Crystal & Space group & System & expt. & Method & Remark & CBM depth below vacuum [eV] \\
\hline
4H-SnSe$_{2}$ & No. 186 & two-dimensional structure, number of layers: 1 & SnSe2 (P-3m1): electron affinity = 5.18 eV (n-type) & HSE06@PBE & - & 5.0 \\
(010)-oriented M'-type YTaO$_{4}$ surface & - & film thickness 11.1 Å & - & LDA & - & 3.7 \\
(110)-oriented chalcopyrite CuGaS$_{2}$ surface & - & film thickness 5.7 Å & - & LDA & - & 4.5 \\
(010)-oriented Na$_{2}$ZnGeO$_{4}$ surface & No. 20 & film thickness 7.7 Å & - & PBEsol & - & 2.5 \\
(010)-oriented InGaAlP$_{3}$ surface & No. 44 & film thickness 6.0 Å & - & HSE06@PBE & - & 4.7 \\
MnReS$_{4}$ & No. 2 & two-dimensional structure, thickness of 2 layers & - & PBE & doubtful & 4.8 \\
(010)-oriented ordered Sn$_{0.5}$Si$_{0.5}$O$_{2}$ surface & No. 65 & film thickness 12.9 Å & - & PBEsol & - & 5.8 \\
BiSbSe2Te & R3m & sheet, 2 layers & - & HSE06 & doubtful & 5.2 \\
(11$\bar{2}$0)-oriented ilmenite-type MgSnO$_{3}$ surface & No. 148 & film thickness 8.0 Å & - & PBE & - & 5.4 \\
(11$\bar{2}$0)-oriented ordered Ga$_{0.4}$Al$_{0.6}$As$_{0.6}$Sb$_{0.4}$ surface & No. 160 & film thickness 6.2 Å & - & PBE & - & 4.9 \\
(11$\bar{2}$0)-oriented GaAlO$_{3}$ surface & No. 161 & film thickness 9.9 Å & - & LDA & - & 5.4 \\
gamma-GaSe & No. 160 & two-dimensional structure, thickness of 2 layers & GaSe (phase not stated): electron affinity = 3.35 eV & r2SCAN+D3(BJ) & - & 3.6 \\
(010)-oriented SiO$_{2}$ surface & No. 9 & film thickness 8.7 Å & SiO2 (amorphous): electron affinity = 0.9 eV (298 K) & HSE06@PBE & - & 4.3 \\
ScSbSe$_{2}$Te & No. 160 & two-dimensional structure, number of layers: 1 & - & HSE06 & doubtful & 3.9 \\
ZrO$_{2}$ & - & film with its surfaces parallel to the (101) planes, around 15 angstroms thick, outermost oxygen swapped out for selenium & - & PBEsol & - & 4.7 \\
gamma-InSe & No. 160 & two-dimensional structure, thickness of 3 layers & InSe (layered, R3m): electron affinity = 4.45 eV (few layers) & r2SCAN+D3(BJ) & - & 4.5 \\
ordered WS$_{1.5}$Se$_{0.5}$ & No. 6 & two-dimensional structure, thickness of 3 layers & - & HSE06@PBE & doubtful & 3.9 \\
TiSiC2 & P3m1 & (11-20) surface, 6.5 Å film & - & HSE03 & - & 3.1 \\
Sb$_{2}$Te$_{3}$ & No. 166 & two-dimensional structure, thickness of 3 layers & - & LDA & - & 4.6 \\
(100)-oriented ordered Ga$_{0.8}$Al$_{0.2}$P surface & No. 44 & film thickness 7.8 Å & - & HSE06@PBE & - & 3.9 \\
(010)-oriented Bi$_{3}$SbSeTe$_{5}$ surface & No. 8 & film thickness 4.3 Å & - & LDA & - & 3.8 \\
(001)-oriented K2NiF4-type Ba$_{2}$PbO$_{4}$ surface & - & film thickness 20.1 Å & - & HSE06@PBE & - & 2.8 \\
ordered Hf$_{0.5}$Zr$_{0.5}$S$_{2}$ & No. 10 & two-dimensional structure, number of layers: 1 & - & HSE06@PBE & - & 4.9 \\
AgAlTe2 & R-3m & (11-20) surface, 8.2 Å film & - & PBE & - & 3.4 \\